First-principles data

We ran RPBE on Al8P3As5 [R3m] and found that its mh* (harmonic average over directions) is 0.340 m₀.
We ran MACE-MPA-0 (machine-learned potential) on Ba2Au3Sb3O8 [R32] (remark: without LO-TO splitting) and found that its highest Γ-point phonon frequency is 347 1/cm.
We ran DFT-PBEsol on PdZnAl6 intermetallic [Pmmm] and found that its V/N is 15.4 Å3/atom.
When CuPt-ordered InGaP2 (-1.5% biaxial strain in the (0001) plane) is calculated with PBE+D3(BJ) (remark: without LO-TO splitting), the highest Γ-point phonon frequency is 363 1/cm. Experiment gives unstrained InGaP2 (alloy, F-43m) a highest zone-centre phonon of 372 cm⁻¹ (infrared transmission).
We ran PBE0@PBE on SiGe [P6_3/mmc] (-1.2% uniaxial strain along [11-20]) and found that its calculated Eg (direct) is 1.960 eV.
When Li3N [P6/mmm] (+2% biaxial strain in the (0001) plane, other dimensions held) is calculated with GW (G₀W₀@PBE), the calculated E_gap is 1.67 eV. As measured, unstrained Li3N (P6/mmm) has a band gap of 2.2 eV (300 K).
When the gallium aluminum oxide GaAl3O6 [Pm] (+0.8% biaxial strain in the (001) plane) is calculated with DFT-PBEsol, the V/N is 9.6 Å3/atom.
When a nanosheet of SnBiSbTe4 (+3% biaxial strain in its plane) is calculated with DFT-PBEsol (remark: without LO-TO splitting), the highest Γ-point phonon frequency is 152 1/cm.
When the tantalum vanadium oxide TaVO5 [Pmn2_1] (+1.6% biaxial strain in the (010) plane) is calculated with DFT-PBE, the unit cell dimension a is 3.816 angstrom, the lattice parameter b is 3.914 angstrom, the c-axis lattice parameter is 12.68 angstrom, the mass density is 5.469 g cm⁻³, the average nearest-neighbor distance is 1.804 angstrom and the lattice strain perpendicular to the (010) planes is -1.677 %.
When AlB2-type HfB2 [P6/mmm] (+1.6% biaxial strain in the (0001) plane) is calculated with PW91, the calculated E_gap is 0.00 eV. When unstrained HfB2 (P6/mmm) is measured, the band gap is 0 eV (a metal, no gap).
When SnCd4SeTe4 [Cm] (on the lattice of SnGe4SeTe4) is calculated with DFT (LDA), the calculated E_gap is 0.00 eV.
We ran PW91 on Ni3Au intermetallic [Fm-3m] and found that its calculated E_gap is 0.00 eV.
When y-Y2Si2O7 (-2% uniaxial strain along [100]) is calculated with revPBE, the me* is 0.49 m₀.
When Fe2MnNi9 [Cmmm] is calculated with DFT-PBEsol, the V/N is 10.7 Å3/atom.
We ran MACE-MPA-0 (machine-learned potential) on spinel Y2CdSe4 and found that its lowest zone-center optical phonon frequency (negative if imaginary) is 50.23 1/cm.
When hcp La [P6_3/mmc] is calculated with DFT-PBEsol, the lowest zone-center optical phonon frequency (negative if imaginary) is 33.24 1/cm.
When the ruthenium chromium nitride RuCrN2 [P3m1] is calculated with DFT-PBEsol (remark: doubtful), the average Fermi velocity is 2.499 10⁵ m/s.
We ran DFT (LDA) on Co8Si3Ge [Pm] (spins ferromagnetic) and found that its magnetic moment is 0.17 μ_B/atom.
We ran DFT-PBE on MgCdGe2O6 [R3] (on the lattice of MgCdSn2O6) and found that its calculated E_gap is 1.12 eV.
When ScB4Al3N8 [Pm] is calculated with mBJ, the mh* (harmonic average over directions) is 1.843 m₀.
We ran DFT-r2SCAN on CoNi3Si4 [R3] and found that its density of states N(E) averaged over approximately EF ± 0.2 eV is 0.257 states/eV per atom.
We ran DFT-PBE on the cesium manganese iron sulfide Cs2MnFeS4 [Imm2] (-3% biaxial strain in the (001) plane) (remark: not the ground state) and found that its largest single-site spin moment (m_max) is 2.255 μB, its strain energy per atom is 6.469 meV/atom and its average in-plane normal stress (+ tensile, − compressive) is -1.156 GPa.
We ran DFT (LDA) on SnHf3Se8 [P-4] (remark: doubtful: it relaxed to a cell whose proportions differ from the given one's by over 8%) and found that its E_form is -0.73 eV per atom.
We ran DFT (LDA) on the barium calcium vanadium oxide BaCaVO4 [I4mm] and found that its E_form is -3.06 eV per atom.
We ran DFT-PBEsol on the nickel germanide NiGe [P6_3/mmc] and found that its E_form is -0.34 eV per atom.
When HfTiN [Cmmm] (-0.5% uniaxial strain along [100]) is calculated with DFT-r2SCAN, the density of states N(E) averaged over approximately EF ± 0.2 eV is 0.425 states/eV per atom, the strain energy per atom is 0.377 meV/atom and the uniaxial stress (+ tensile, − compressive) is -1.704 GPa.
When the magnesium sulfide MgS [P6_3mc] (-1% biaxial strain in the (0001) plane) is calculated with PET-OMat-S (machine-learned potential), the V/N is 22.8 Å3/atom. Measurements on unstrained MgS (Fm-3m) find a volume of 17.61 Å³/atom (diffraction).
We ran DFT-PBE on the platinum mercury oxide Pt2Hg2O7 [Fd-3m] (+2% uniaxial strain along [001]) and found that its mass density is 10.80 g cm⁻³, its average nearest-neighbor distance is 2.063 angstrom, its shortest Pt–neighbor distance in the first coordination shell is 1.987 angstrom, its maximum first-shell Pt–neighbour separation r_max is 2.005 angstrom and its average transverse strain is -0.621 %.
When tetragonal KSbF6 [P4_2/mcm] (at 5 GPa) is calculated with DFT-PBEsol, the mh* (harmonic average over directions) is 4.746 m₀.
When beta-Si3N4 (+1.6% biaxial strain in the (0001) plane, other dimensions held) is calculated with DFT-HSE06, the calculated Eg (direct) is 6.029 eV. In experiments on unstrained Si3N4 (Fd-3m), the band gap is 5.05 eV.
We ran HSE06@PBE on Na2CaOF2 [P4/mmm] (+0.5% biaxial strain in the (001) plane) and found that its calculated Eg (direct) is 3.776 eV.
When CuSbS2O8 [Pm] (-1.6% biaxial strain in the (001) plane) is calculated with PET-MAD-S 1.6 (machine-learned potential), the V/N is 12.6 Å3/atom.